Computed values

zinc-blende cadmium sulphide (F-43m, cubic), uniaxially strained by -1% along [001]
functional: PBEsol
remark: doubtful
mean electronic relative permittivity: 6.478
long-wavelength refractive index (mean over directions): 2.545
lab value: unstrained CdS (hawleyite, F-43m): refractive index = 2.5 (at 589 nm); unstrained CdS (zincblende, F-43m): electronic permittivity = 5.27

InScNP (P3m1), +2.25% biaxial strain in the (0001) plane, other dimensions held
functional: PBE
remark: doubtful
mean electronic relative permittivity: 8.996

trigonal GaYN2 (P3m1, trigonal)
functional: r2SCAN
mean electronic relative permittivity: 6.564

orthorhombic ordered In0.5Al0.5P0.5As0.5 (Pmm2, orthorhombic), uniaxially strained by +0.5% along [001]
functional: PBEsol
remark: doubtful
mean electronic relative permittivity: 10.66
long-wavelength refractive index (mean over directions): 3.265

chalcopyrite silver thiogallate, under 2 GPa pressure
functional: PBEsol
remark: doubtful
mean electronic relative permittivity: 7.555
long-wavelength refractive index (mean over directions): 2.749
lab value: AgGaS2 (I-42d) at ambient pressure: electronic permittivity = 5.7 (optical reflectivity); AgGaS2 (chalcopyrite, I-42d) at ambient pressure: refractive index = 2.4 (mid-infrared)

rhombohedral MgCa3LiB3N6 (R-3m, rhombohedral)
functional: r2SCAN+D3(BJ)-ATM
mean electronic relative permittivity: 4.162
long-wavelength refractive index (mean over directions): 2.040
birefringence (extraordinary less ordinary index): -0.033

cubic aluminum antimonide, uniaxially strained by +1.5% along [001]
functional: PBE
mean electronic relative permittivity: 11.80
lab value: unstrained AlSb (cubic, F-43m): electronic permittivity = 9.88

monoclinic B4As3Sb (Cm, monoclinic), -3% biaxial (001) strain at constant perpendicular cell length
functional: PBEsol
remark: doubtful
mean electronic relative permittivity: 10.17
long-wavelength refractive index (mean over directions): 3.189

HgMgS2 (P3m1)
functional: PBE
remark: doubtful
mean electronic relative permittivity: 6.596

hexagonal dipotassium diselenide (KSe) (P-62m, hexagonal), in the unit cell of KTe
functional: PBEsol
remark: doubtful
mean electronic relative permittivity: 3.289
long-wavelength refractive index (mean over directions): 1.813

orthorhombic ordered Cd0.5Hg0.5BrI (Pmm2, orthorhombic)
functional: PBE+D3(BJ)
mean electronic relative permittivity: 4.911
long-wavelength refractive index (mean over directions): 2.216

InScN2 (P-4m2)
functional: LDA
mean electronic relative permittivity: 6.841

zinc-blende germanium carbide (F-43m, cubic)
functional: PBE
mean electronic relative permittivity: 8.120
long-wavelength refractive index (mean over directions): 2.850
birefringence (extraordinary less ordinary index): 0.000

monoclinic ordered Ga0.75Al0.25P0.5As0.5 (Cm, monoclinic)
functional: PBE
remark: doubtful
mean electronic relative permittivity: 11.32
long-wavelength refractive index (mean over directions): 3.364

tetragonal mercury thiogallate (HgGa2S4) (P-42m, tetragonal)
functional: PBE
remark: doubtful
mean electronic relative permittivity: 6.840
long-wavelength refractive index (mean over directions): 2.615
lab value: HgGa2S4 (I-4): refractive index = 2.6592 (at 549.5 nm, in the basal plane, 298 K)

Zn2TeSe (P-4m2), +0.5% biaxial strain in the (100) plane
functional: PBE
remark: doubtful
mean electronic relative permittivity: 8.419

tetragonal aluminium phosphate (AlPO4) (I-4, tetragonal), +2% biaxial (001) strain at constant perpendicular cell length
functional: r2SCAN+D4
mean electronic relative permittivity: 2.053
long-wavelength refractive index (mean over directions): 1.433
birefringence (extraordinary less ordinary index): 0.000
lab value: unstrained AlPO4 (P3221): electronic permittivity = 2.35 (along c, optical value quoted from Weber's handbook); unstrained AlPO4 (cristobalite type): refractive index = 1.465 (at 589 nm)

β-sodium disulfide
functional: PBEsol
remark: doubtful
mean electronic relative permittivity: 4.303
long-wavelength refractive index (mean over directions): 2.074

tetragonal InYN2 (P4/nmm, tetragonal)
functional: r2SCAN
remark: doubtful
mean electronic relative permittivity: 8.513

tetragonal MgNaAs (P4/nmm, tetragonal), -2.25% biaxial (001) strain at constant perpendicular cell length
functional: PBEsol
remark: doubtful
mean electronic relative permittivity: 8.109

trigonal Al2GaAs3 (P3m1, trigonal), uniaxially strained by -1.6% along [1-100]
functional: PBEsol
remark: doubtful
mean electronic relative permittivity: 10.89
long-wavelength refractive index (mean over directions): 3.300

trigonal AlGaInP3 (P3m1, trigonal), +3% biaxial (0001) strain at constant perpendicular cell length
functional: PBEsol
remark: doubtful
mean electronic relative permittivity: 10.62

trigonal ordered Cd0.5Zn0.5S (P3m1, trigonal), (0001) in-plane biaxial strain of +1%
functional: PBEsol
remark: doubtful
mean electronic relative permittivity: 6.242
long-wavelength refractive index (mean over directions): 2.498

B1 zinc(II) oxide
functional: PBE
mean electronic relative permittivity: 5.540
lab value: ZnO (2H, P63mc): electronic permittivity = 3.72